DFT results

## Na3BN2 (space group P2_1/c, no. 14), Si substitutional on B, 1 in every 4 substituted
PBE+D3(BJ) results
total magnetization of the cell: 0.944 Bohr magnetons
largest local spin magnetic moment μ_spin: 0.552 Bohr magnetons

## In5AlY2 (space group I4/mmm, no. 139)
optB88-vdW results
electronic DOS in a window of about ±0.4 eV centered on the Fermi energy: 0.428 states/eV per atom

## Si4C3Ge (space group Pm, no. 6)
PBE results
electronic DOS in a window of about ±0.4 eV centered on the Fermi energy: 0.121 states/eV per atom

## AlGa2PAs2 (space group P3m1, no. 156)
B3LYP results
calculated widest gap in the density of states around E_F: 2.196 eV
calculated electronic gap between occupied and empty levels: 2.196 eV

## TiWO4 (space group Pmn2_1, no. 31), (100) face, 7.1 Å slab
PBEsol results
calculated bandgap energy: 0.0 eV

## SnPd (space group Pnma, no. 62), (001) face, 12.6 Å slab
r²SCAN results
surface formation energy: 1.1 J m⁻²

## WTiCN (space group P3m1, no. 156)
PBE results
formation energy from the elements: -0.7 eV atom⁻¹

## AlNiCo (space group P3m1, no. 156)
MACE-MPA-0 (machine-learned potential) results
remark: without LO-TO splitting
highest-frequency Γ mode without LO–TO splitting: 312 1/cm

## tetragonal GeO2, (101) face, 9.7 Å slab
HSE06@PBE results
calculated direct band gap: 3.680 eV
measured: bulk GeO2 (rutile, P42/mnm): band gap 4.68 eV

## Sn2NaAs2 (space group R-3m, no. 166)
PBEsol results
electronic DOS in a window of about ±0.2 eV centered on the Fermi energy: 0.326 states/eV per atom

## AuBe5-type Ni5Zr, Pd substitutional on Ni (6-fold site), 5% Pd-doped
PBE results
unit-cell parameter a: 6.747 Å
average of the 6 shortest interatomic distances from the doping site: 2.457 Å
relative variation of the volume per atom: 1.932 %

## TiS (space group P-6m2, no. 187), (11-20) face, 9.8 Å slab
r2SCAN+rVV10 results
electronic DOS in a window of about ±0.2 eV centered on the Fermi energy: 0.548 states/eV per atom

## TiZrSr2O6 (space group P4mm, no. 99)
PBEsol results
D_calc: 5.200 g/cm^3
average nearest-neighbour interatomic distance: 2.077 Å
unit-cell parameter a: 5.638 Å
c-axis length: 4.122 Å
average distance between Sr and its 12 nearest neighbours: 2.859 Å

## delta-GaSe (space group P6_3mc, no. 186), nanosheet, 1 monolayer
PBE+D3(BJ) results
cleaving energy: 0.3 J m⁻²

## Si2CGe (space group P3m1), (11-20) surface, 8.6 Å film
LDA results
electronic DOS in a window of about ±0.2 eV centered on the Fermi energy: 0.183 states/eV per atom

## GeSi2N4 (space group Cc, no. 9), neutral antisite N on the Ge sublattice, 28-atom simulation cell
SCAN results
calculated widest gap in the density of states around E_F: 0.780 eV
calculated electronic gap between occupied and empty levels: 0.680 eV

## tetragonal InTlTe2 (space group I4/mcm, no. 140)
PBE results
C44: 10.55 GPa
polycrystalline Poisson's ratio ν (Hill average): 0.268
v_L (polycrystal): 2.219 km/s
polycrystalline transverse sound velocity: 1.249 km/s
Debye temperature Θ_D from the average sound velocity: 127.3 K
measured: Debye temperature 148 K (TlSe type)

## perovskite ZrBaS3 (space group Pnma, no. 62), (100) face, 10.6 Å slab
HSE06@PBE results
calculated direct band gap: 2.105 eV
measured: bulk ZrBaS3 (Pnma): band gap 1.78 eV (powder, diffuse reflectance)

## Cr2I2ClBr3, nanosheet
MS2 results
remark: doubtful
harmonic mean of the directional hole effective masses: 3.815 mₑ

## CaSrH4 (space group Pmc2_1, no. 26), (010) face, 6.9 Å slab
HSE06+D3(BJ) results
electron affinity: 1.0 eV

## NbTaN2 (space group P-3m1, no. 164)
SevenNet-l3i5 (machine-learned potential) results
remark: without LO-TO splitting
highest-frequency Γ mode without LO–TO splitting: 695 1/cm

## Sn7Ge (space group P-43m, no. 215)
PBE results
unit-cell parameter a: 6.546 Å
D_calc: 5.349 g/cm^3
average nearest-neighbour interatomic distance: 2.788 Å
average distance between Ge and its 4 nearest neighbours: 2.741 Å

## NiPtV (space group Pmmm, no. 47), (110) face, 4.3 Å slab
r²SCAN results
remark: doubtful: it includes the strain energy of another functional's geometry
surface formation energy: 2.1 J m⁻²

## NbMo2 (space group P-3m1)
PET-MAD-S 1.6 (machine-learned potential) results
softest optical mode frequency at q = 0 (negative if unstable): 86.52 1/cm